Calculated properties

At the r2SCAN level, InAl5N5P in P3m1 shows an average volume per atom of 13 Å3/atom.

According to revPBE, cubic barium zirconate in No. 221 (+1.2% uniaxial strain along [111]) has an average volume per atom of 15 Å3/atom. As measured, unstrained BaZrO3 (Pm-3m) has a volume of 14.73 Å³/atom (diffraction).

According to PBEsol, lanthanum aluminate in No. 140 has an average volume per atom of 11 Å3/atom. Experiment gives LaAlO3 (Pm-3m) a volume of 11.08 Å³/atom (diffraction).

At the AM05 level, rock-salt HfC in Fm-3m (+1.5% uniaxial strain along [001]) shows an average volume per atom of 12 Å3/atom.

According to MACE-MPA-0 (machine-learned potential), MoNb7N8 in Pmmm has an average volume per atom of 11 Å3/atom.

According to PBEsol, HfAlN in No. 31 has an average volume per atom of 13 Å3/atom.

At the SevenNet-l3i5 (machine-learned potential) level, L12 Pt3Sn in No. 221 shows an average volume per atom of 17 Å3/atom. Experimentally, Pt3Sn (Pm-3m) has a volume of 16.00 Å³/atom (diffraction).

At the r2SCAN level, Ga3AlAs4 in P3m1 shows an average volume per atom of 23 Å3/atom.

According to MACE-MPA-0 (machine-learned potential), AgIn in P-6m2 has an average volume per atom of 21 Å3/atom.

According to PET-OMAD-S+D3(BJ) (machine-learned potential), MgCdZn2Se4 in Pm has an average volume per atom of 24 Å3/atom.

At the GFN1-xTB (tight binding) level, SnGe13 in Cm shows an average volume per atom of 25 Å3/atom.

According to r2SCAN, Pt2Al3 in No. 164 has an average volume per atom of 16 Å3/atom.

At the LDA level, orthorhombic nickel monosilicide in No. 62 shows an average volume per atom of 12 Å3/atom. As measured, it has a volume of 12.15 Å³/atom (diffraction).

According to rSCAN, Ru4GeSi3 in No. 146 has an average volume per atom of 13 Å3/atom.

At the GFN1-xTB (tight binding) level, ZrTi6N7 in No. 12 shows an average volume per atom of 9 Å3/atom.

At the LDA level, Ga4AsN3 in P-43m shows an average volume per atom of 14 Å3/atom.